Calculated properties

[LDA] Sc2CF2 [R-3m]: electron band mass = 0.57 m₀
[r²SCAN] Zr3AlO [Cmcm], +0.5% biaxial strain in the (001) plane: longest Al–neighbour distance in the first coordination sphere = 2.927 angstrom, strain component in the direction normal to (001) = -0.381 %
[r²SCAN] Rb2CuMnCl6 [P-3m1]: average volume per atom = 26 Å^3/atom
[PBEsol+DMFT] HfNbO4 [I-4m2]: calculated energy band gap = 0.0 eV
[HISS] Nb2Mo5 [C2/m], -1.5% biaxial strain in the (001) plane: density of states within about 0.2 eV of the Fermi energy = 0.380 states/eV per atom, energy difference ΔE with respect to the unstrained lattice = 11.82 meV atom⁻¹, average in-plane stress (tensile positive) = -7.989 GPa
[GGA-PBEsol] Y6Ir4AgAu [I4/mmm]: density of states within about 0.4 eV of the Fermi energy = 0.576 states/eV per atom
[HSE06+D3] C4H12Al2B12Cl12 [P21/c], pressurized to 3 GPa: unit-cell parameter a = 8.487 angstrom, unit cell dimension b = 9.797 angstrom, unit cell dimension c = 13.23 angstrom, density = 2.033 g/cm^3, nearest-neighbor distance averaged over all atoms = 1.513 angstrom, minimum distance from B to its nearest neighbors = 1.733 angstrom; vs measured: C4H12Al2B12Cl12 (P21/c): a = 8.907, b = 10.447, c = 14.033 Å (single crystal, 100 K, single-crystal X-ray diffraction, on the paper's own axes)
[LDA] C7H7ClN2S [P-1], pressurized to 2 GPa: calculated energy band gap = 3.2 eV